* AlCoO₄ in #65: DFT-r2SCAN a-axis length 6.033 angstrom, length of lattice vector b 6.224 angstrom, lattice constant c 2.828 angstrom, density 4.689 g cm⁻³, ⟨dNN⟩ 1.833 angstrom, mean Co–neighbor distance (6 nearest neighbors) 1.836 angstrom
* HfN₇Ti₄Zr₂ in #160, B dopant on a N site (site 7 of 7), x_B = 14.3%: DFT-r2SCAN a-axis length 3.135 angstrom, lattice constant c 53.50 angstrom, average distance from the dopant site to its 6 nearest neighbors 2.257 angstrom, relative change in volume per atom 2.754 %
* Au₁₁BaZn in #12: DFT-r2SCAN a-axis length 5.541 angstrom, length of lattice vector b 13.21 angstrom, lattice constant c 7.249 angstrom, angle between the a and c axes of the conventional cell 108.0 °
* NbPd₂ in #71, Mn dopant on a Pd site, x_Mn = 25%: DFT-PBEsol a-axis length 2.739 angstrom, length of lattice vector b 3.951 angstrom, lattice constant c 8.376 angstrom, average distance from the dopant site to its 12 nearest neighbors 2.775 angstrom, relative change in volume per atom -0.987 %
* GaMg in #187: DFT-r2SCAN a-axis length 3.179 angstrom, lattice constant c 4.425 angstrom
* stannite Cu₂GeTe₄Zn, Zr dopant on a Zn site, 1 out of 4: DFT-r2SCAN a-axis length 6.093 angstrom, lattice constant c 12.02 angstrom, average distance from the dopant site to its 4 nearest neighbors 2.764 angstrom, relative change in volume per atom 2.426 %
* As₄Ga₆InP₃ in #160, Fe dopant on a Ga site (site 1 of 6), 1 out of 18: DFT-r2SCAN a-axis length 3.988 angstrom, lattice constant c 68.34 angstrom, average distance from the dopant site to its 4 nearest neighbors 2.386 angstrom, relative change in volume per atom -0.068 %
* S₄Se₂Sn₃, sheet: DFT-r2SCAN a-axis length 3.729 angstrom, length of lattice vector b 19.34 angstrom, distance between the outermost atomic planes 3.207 angstrom
* O₈Si₃Zn₂ in #12: DFT-r2SCAN a-axis length 11.41 angstrom, length of lattice vector b 2.755 angstrom, lattice constant c 9.560 angstrom
* PdSe₆WZr, sheet: DFT-r2SCAN a-axis length 3.418 angstrom, length of lattice vector b 19.16 angstrom, distance between the outermost atomic planes 3.897 angstrom
* AcNa₂SbTe₄ in #10: DFT-r2SCAN a-axis length 7.986 angstrom, length of lattice vector b 4.600 angstrom, lattice constant c 7.996 angstrom
* high-pressure clinoenstatite (magnesium metasilicate) in #15, Bi dopant on a Si site, 1 out of 8: DFT-HSE06 a-axis length 9.624 angstrom, length of lattice vector b 8.974 angstrom, lattice constant c 5.167 angstrom, average distance from the dopant site to its 4 nearest neighbors 2.078 angstrom, relative change in volume per atom 5.956 %
* C₆Hf₇N₂Ti in #8, P dopant on a N site (site 2 of 2), 1 out of 4: DFT-r2SCAN a-axis length 21.46 angstrom, length of lattice vector b 3.277 angstrom, lattice constant c 5.674 angstrom, average distance from the dopant site to its 6 nearest neighbors 2.456 angstrom, relative change in volume per atom 3.233 %
* AuInPtY in #216, Li dopant on an Au site, 1 out of 8: DFT-r2SCAN a-axis length 6.854 angstrom, average distance from the dopant site to its 8 nearest neighbors 2.982 angstrom, relative change in volume per atom -0.244 %
* 1T-vanadium diselenide, Pb dopant on a vanadium site, x_Pb = 11.1%: rVV10 a-axis length 3.514 angstrom, lattice constant c 6.053 angstrom, average distance from the dopant site to its 6 nearest neighbors 2.815 angstrom, relative change in volume per atom 3.780 %
* AlMg₄Pd, (100) film, ~10 Å thick: DFT-PBEsol a-axis length 5.159 angstrom, length of lattice vector b 6.721 angstrom, ⟨dNN⟩ 2.685 angstrom, distance between the outermost atomic planes 8.605 angstrom
* FeMnSi₂ in #123: DFT-r2SCAN a-axis length 3.886 angstrom, lattice constant c 2.737 angstrom
* KAgCO3 in Pcca: DFT-r2SCAN a-axis length 5.681 angstrom, length of lattice vector b 10.30 angstrom, lattice constant c 5.875 angstrom
* In3AlP2Sb2 in Amm2, S substituting for P, 12.5% S: DFT-r2SCAN a-axis length 4.381 angstrom, length of lattice vector b 8.668 angstrom, lattice constant c 12.20 angstrom, average distance from the dopant site to its 4 nearest neighbors 2.647 angstrom, relative change in volume per atom 0.781 %
* palladium(II) selenide in #84: DFT-r2SCAN a-axis length 6.789 angstrom, lattice constant c 6.959 angstrom [measured: a = 6.727 Å (B34, PdS type)]
* NaHCN₂ in #57: DFT-HSE06 a-axis length 3.542 angstrom, length of lattice vector b 10.38 angstrom, lattice constant c 6.544 angstrom [measured: a = 3.531, b = 10.358, c = 6.486 Å (diffraction, on the paper's own axes)]
* In₃O₂Sc₉ in #164, N dopant on an O site, 1 out of 4: DFT-r2SCAN a-axis length 6.320 angstrom, lattice constant c 7.761 angstrom, average distance from the dopant site to its 6 nearest neighbors 2.202 angstrom, relative change in volume per atom 0.267 %
* La3SnO3 in P-1, S substituting for O (site 3 of 3), 1 in 12: DFT-r2SCAN a-axis length 4.021 angstrom, length of lattice vector b 7.493 angstrom, lattice constant c 11.42 angstrom, average distance from the dopant site to its 4 nearest neighbors 2.825 angstrom, relative change in volume per atom 2.684 %
* Ge₆Y₅ in #65, Sn dopant on a Ge site (9-fold site), 1 out of 18: DFT-r2SCAN a-axis length 3.991 angstrom, length of lattice vector b 29.13 angstrom, lattice constant c 4.282 angstrom, average distance from the dopant site to its 9 nearest neighbors 3.030 angstrom, relative change in volume per atom 1.343 %